* wurtzite aluminum phosphide: PBEsol average electron effective mass 0.32 m_e
* Ag₃Al₅ (Amm2), uniaxial strain ε = +1.5% along [001]: EAM (force field) strain energy Es 0.853 meV/atom, longitudinal stress in uniaxial tension (+) or compression (−) 1.027 GPa
* Sn₂PtS₄Se₂ (P3m1), pressure: 2 GPa: PBE+D3(BJ) V/N 21 A^3/atom
* rhombohedral antimony: revPBE (remark: doubtful) electronic DOS in a window of about ±0.2 eV centered on the Fermi energy 0.062 states/eV per atom
* TiHfNb₃Ru₅ (Pm): SevenNet-l3i5 (machine-learned potential) (remark: without LO-TO splitting) highest optical phonon frequency at Γ 203 cm-1
* InAl₂As₂Sb (Imm2), uniaxial strain ε = +1.6% along [010]: LDA strain energy Es 1.872 meV/atom, longitudinal stress in uniaxial tension (+) or compression (−) 1.431 GPa
* FeAg12Cd3 (Pmm2): PBE a 4.830 angstrom, b 11.88 angstrom, cell parameter along the c axis 5.043 angstrom
* Pd₄SiGe (P6̄m2): PBE (remark: doubtful: it includes the strain energy of another functional's geometry) enthalpy of formation -0.4 eV atom⁻¹
* Ag4MgGe (P-6m2): SevenNet-l3i5 (machine-learned potential) enthalpy of formation 0.0 eV atom⁻¹
* MgCdSTe (P3m1), +2% (0001) biaxial strain: PW91 V/N 30 A^3/atom
* TiCrN₂ (P6̄m2): PBEsol enthalpy of formation -1.2 eV atom⁻¹
* PtCoGeSi (Pm), pressure: 7.5 GPa: PBEsol a 5.311 angstrom, b 3.366 angstrom, cell parameter along the c axis 5.910 angstrom, ρ_calc 11.15 g/cm^3, average nearest-neighbor distance ⟨dNN⟩ 2.308 angstrom, average Co-site bond length (10 nearest neighbors) 2.503 angstrom
* ZrTa₃Si₄ (Pm): LDA electronic DOS in a window of about ±0.2 eV centered on the Fermi energy 0.542 states/eV per atom
* BaAg₂SnS₄ (I222): PBE0@PBE computed minimum direct band gap 2.753 eV
* LaCo2Si (R-3m), on the lattice of LaPt2Si: PBEsol magnetic moment 0.1 μB/atom
* α-gallium oxide (R3̄c), uniaxial strain ε = +2% along [0001]: r²SCAN V/N 10 A^3/atom; vs lab value: unstrained Ga2O3 (C2/m): volume = 10.44 Å³/atom (273 K, diffraction)
* CuSn₄ (Ccce), -3% (010) biaxial strain: PBE maximum distance from Sn to its first-shell neighbors 3.421 angstrom, εzz (z normal to the (010) plane) 2.821 %
* Ni₅CoSi₂Ge (Amm2): PBEsol enthalpy of formation -0.5 eV atom⁻¹
* Sb3N5 (Cmcm), +2.4% uniaxial strain along [001], other dimensions held: PBEsol strain energy Es 7.177 meV/atom, longitudinal stress in uniaxial tension (+) or compression (−) 6.840 GPa
* YNbO4 (P-4m2): r²SCAN (remark: doubtful) average electron effective mass 0.68 m_e
* CuPt-ordered InGaAs2 (R3m): PBE+D3 V/N 26 A^3/atom
* Cd3ZnS4 (P-43m), on the lattice of Cd3ZnSe4: SevenNet-0 (machine-learned potential) bulk modulus B 25 GPa
* ScGe₂SbS₅ (P3m1), +1% (0001) biaxial strain: rev-vdW-DF2 V/N 22 A^3/atom
* Sn₃SiGe₂ (Imm2), -2% (001) biaxial strain: r²SCAN V/N 28 A^3/atom
* zirconium germanate (Pmn2₁), +3% (100) biaxial strain: LDA average electron effective mass 0.37 m_e
* marcasite-type RuAs2 (Pnnm), -0.75% uniaxial strain along [010]: PBEsol computed minimum direct band gap 0.793 eV
* Pb₃Si₃C₄Ge₂ (P3m1): rev-vdW-DF2 enthalpy of formation 0.7 eV atom⁻¹
* Sc₂InAlO₆ (R3): MACE-MPA-0 (machine-learned potential) V/N 11 A^3/atom
* YSc2In3N6 (P3m1), +2% biaxial strain in the (0001) plane: HSE06 computed band gap Eg 2.4 eV
* barium zirconate (Pm3̄m), at the lattice parameters of BaMoO₃: PBE computed minimum direct band gap 3.462 eV; vs lab value: unstrained BaZrO3 (cubic perovskite, Pm-3m): smallest direct gap = 4.86 eV (UV-visible transmittance)
* CoTe2, sheet: PBE lowest q = 0 optical phonon frequency ν_opt (minus sign if imaginary) 105.8 cm-1
* La2RuCuSb4 (P-4m2), -1% biaxial strain in the (100) plane: PBE cell parameter along the c axis 10.14 angstrom, ρ_calc 7.646 g/cm^3, average nearest-neighbor distance ⟨dNN⟩ 2.943 angstrom, shortest Sb nearest-neighbour distance 2.641 angstrom, maximum distance from Sb to its first-shell neighbors 3.408 angstrom, εzz (z normal to the (100) plane) 1.009 %